Pb2Sn2HgS5 in Cm (Cm order with 50% unlike pairs) was studied in HSE06 (remark: doubtful: it includes the strain energy of another functional's geometry), where its total energy minus that of the Cm configuration in which 14% of pairs are unlike equals -2.758 meV per atom.

VSiC2 in P3m1 was studied in HSE12s, where its DOS within ~0.4 eV of E<sub>F</sub> equals 0.215 states/eV per atom.

Nb<sub>4</sub>Pt<sub>3</sub>Rh in #47 was studied in r2SCAN, where its V/N equals 16 Å^3/atom.

ZrIrCo in #74 ((010) biaxial strain, ε = -1%) was studied in r2SCAN, where its DOS within ~0.2 eV of E<sub>F</sub> equals 1.083 states/eV per atom, its E<sub>strain</sub> equals 4.380 meV per atom and its mean in-plane stress (negative in compression) equals -4.590 GPa.

Within GAM, C<sub>16</sub>H<sub>10</sub>ZnN<sub>4</sub>O<sub>2</sub> in #2 ([100] axis strained uniaxially by +2.4%) (remark: doubtful) is found to have an electron effective mass m* of 5.09 m₀.

Within PBEsol, A15 Fe in Pm-3n is found to have a DOS within ~0.2 eV of E<sub>F</sub> of 1.212 states/eV per atom, a spin polarization near the Fermi level of 55.96 %, a polycrystalline shear modulus in the Voigt-Reuss-Hill approximation of 93.21 GPa, an E<sub>VRH</sub> of 246.2 GPa, an elastic tensor component C<sub>11</sub> of 454.3 GPa and an elastic tensor component C<sub>12</sub> of 116.0 GPa. Measurements on Fe (bcc, Im-3m) find a shear modulus of 81 GPa. Measurements on Fe (α, bcc, Im-3m) find a Young's modulus of 207 GPa (298 K).

Within r2SCAN, In2Al2SbAs3 in P3m1 is found to have a V/N of 27 Å^3/atom.

Within LAK, FeWP<sub>2</sub> in #194 (remark: doubtful: the average over energy may be far from the value at the Fermi level itself, and can even change the other way) is found to have a DOS within ~0.4 eV of E<sub>F</sub> of 0.656 states/eV per atom.

Within HSE06, KBaAs in #216 (constrained to the KBaSb lattice) is found to have a compression modulus of 11 GPa.

Within PET-OMat-S (machine-learned potential), Ta<sub>2</sub>W<sub>2</sub>Co in #139 (remark: not the ground state) is found to have a ΔE<sub>f</sub> of -0.1 eV atom⁻¹.

Within PBEsol, B<sub>2</sub>PAs in #160 ((10-10) biaxial strain, ε<sub>∥</sub> = +2.4%, ε<sub>⊥</sub> = 0) (remark: without LO-TO splitting) is found to have a highest-frequency Γ mode without LO–TO splitting of 731 cm-1.

A-type Tb<sub>2</sub>O<sub>3</sub> ((0001) biaxial strain, ε = +1%) was studied in r2SCAN, where its V/N equals 14 Å^3/atom. Measurements on unstrained Tb2O3 (C2/m) find a volume of 14.19 Å³/atom (diffraction).

NbW<sub>3</sub>S<sub>7</sub>Se in #156 (pressure: 1 GPa) was studied in rev-vdW-DF2, where its V/N equals 18 Å^3/atom.

Within PET-OMat-S (machine-learned potential), ZrSn<sub>2</sub> in #141 is found to have an elastic tensor component C<sub>44</sub> of 37.31 GPa, a ν (Hill average) of 0.290, a longitudinal wave velocity of the polycrystalline aggregate of 4.064 km s⁻¹, an aggregate shear-wave velocity V<sub>S</sub> of 2.211 km s⁻¹ and an elastic-constant Debye temperature T<sub>D</sub> of 255.3 K.

Ta<sub>5</sub>Ge<sub>2</sub>C<sub>3</sub> in #166 was studied in r2SCAN, where its DOS within ~0.2 eV of E<sub>F</sub> equals 0.433 states/eV per atom.

Au<sub>2</sub>SnBi in #38 was studied in PET-MAD-S 1.6 (machine-learned potential), where its V/N equals 24 Å^3/atom.

chalcopyrite AgInS<sub>2</sub> was studied in PBE0-1/3, where its theoretical E<sub>g</sub>^dir equals 2.786 eV. Experimentally, it has a band gap of 1.9 eV (chalcopyrite, direct, at unspecified low temperature, electroreflectance).

Within r2SCAN, In7N3Sb2As2 in P1 (at 2 GPa) is found to have a theoretical E<sub>gap</sub> of 0.0 eV.

In<sub>3</sub>LaAs<sub>2</sub> in #164 was studied in WC, where its reflectance R at λ = 589 nm equals 63.20 %, its real part of the complex refractive index at 589 nm equals 2.382, its k at 589 nm equals 3.802, its real part of the complex refractive index at 193 nm equals 0.649 and its k at 193 nm equals 2.169.

Within r2SCAN+D3(BJ), 87R-SiC in #160 is found to have a theoretical E<sub>gap</sub> of 2.4 eV. When SiC (6H, P63mc) is measured, the band gap is 3.02 eV.

Co<sub>4</sub>GeSi in #123 (constrained to the Pt<sub>4</sub>GeSi lattice) was studied in r2SCAN, where its DOS within ~0.2 eV of E<sub>F</sub> equals 0.605 states/eV per atom and its highest spin moment of any atom equals 1.499 Bohr magnetons.

Within HSE06, Sn<sub>5</sub>STe<sub>4</sub> in #44 ((100) biaxial strain, ε<sub>∥</sub> = +3%, ε<sub>⊥</sub> = 0) is found to have a theoretical E<sub>gap</sub> of 0.5 eV.

RbH<sub>3</sub>Cu<sub>2</sub>S<sub>2</sub>O<sub>10</sub> in #12 was studied in B3PW91 (remark: not the ground state), where its theoretical E<sub>gap</sub> equals 3.7 eV.

Ti2Ni7 in Fmmm was studied in r2SCAN, where its V/N equals 12 Å^3/atom.